{"formula": "Mg2AsCl", "sg": "R3m, No. 160", "xc": "RPBE", "remark": "doubtful: so small a gap may close between the k-points", "computed band gap [eV]": 0.04}
{"formula": "FePt2Hg", "sg": "P4/mmm, No. 123", "xc": "GGA-PBE", "remark": "without LO-TO splitting", "top optical phonon [cm⁻¹]": 244}
{"formula": "Sn2GeSiO8", "sg": "Cmmm, No. 65", "case": "neutral H interstitial (H_i), 24-atom cell, from the pure elements", "xc": "GGA-PBE", "defect formation energy [eV]": 0.89}
{"formula": "Co2GaAs", "sg": "P21, No. 4", "case": "(100) face, 9.3 Å film", "xc": "LDA", "remark": "doubtful: it includes the strain energy of another functional's geometry", "surface energy [J/m²]": 2.11}
{"formula": "CdHgS2", "sg": "P3m1, No. 156", "case": "(11-20) face, 8.3 Å film", "xc": "HSE", "ionization potential [eV]": 6.51}
{"formula": "NaAg2", "sg": "Fd-3m, No. 227", "case": "neutral N interstitial (N_i), 24-atom cell, Na-rich", "xc": "GGA-PBEsol", "defect formation energy [eV]": 2.56}
{"formula": "AlPO4", "sg": "I-4, No. 82", "case": "neutral Al-site vacancy (VAl), under -1% of biaxial strain in the (001) plane, 30-atom cell", "xc": "r²SCAN", "computed widest gap near the Fermi level [eV]": 4.727, "computed gap between filled and empty levels [eV]": 0.259, "experimental value": "undoped AlPO4 (phase not stated): optical gap 8.1 eV"}
{"formula": "WMoSe4", "sg": "P-6m2, No. 187", "case": "Te substitutional on Se (TeSe) (next to 3 Mo), 1 in 16", "xc": "PBE+D3(BJ)", "computed widest gap near the Fermi level [eV]": 0.759, "computed gap between filled and empty levels [eV]": 0.759, "experimental value": "Mo0.5W0.5Se2 (monolayer, P63/mmc): optical gap 1.57 eV (monolayer, 300 K, photoluminescence)"}
{"formula": "Zn6S5Se", "sg": "P3m1, No. 156", "case": "neutral S-site vacancy (VS) (site 3 of 5), 36-atom cell, from the pure elements", "xc": "GGA-PBE", "defect formation energy [eV]": 3.46}
{"formula": "Cd2SnO4", "sg": "Pbam", "case": "(010) surface, 14.9 Å film", "xc": "PET-MAD-S 1.6 (machine-learned potential)", "surface energy [J/m²]": 1.10}
{"formula": "WMo3Te8", "sg": "Imm2, No. 44", "case": "neutral Te-site vacancy (VTe) (site 4 of 4), 24-atom cell", "xc": "GGA-PBEsol", "computed widest gap near the Fermi level [eV]": 0.236, "computed gap between filled and empty levels [eV]": 0.236}
{"formula": "CrB-type ZrSi", "xc": "GGA-PBE", "lattice constant a [Å]": 3.777, "lattice constant b [Å]": 9.963, "lattice constant c [Å]": 3.767, "density [g/cm³]": 5.591, "mean distance to the nearest neighbour [Å]": 2.600, "shortest distance between two atoms [Å]": 2.451, "experimental value": "a = 3.764, b = 9.917, c = 3.748 Å (diffraction, on the paper's own axes); ZrSi (phase not stated): density 5.56 g/cm³ (X-ray)"}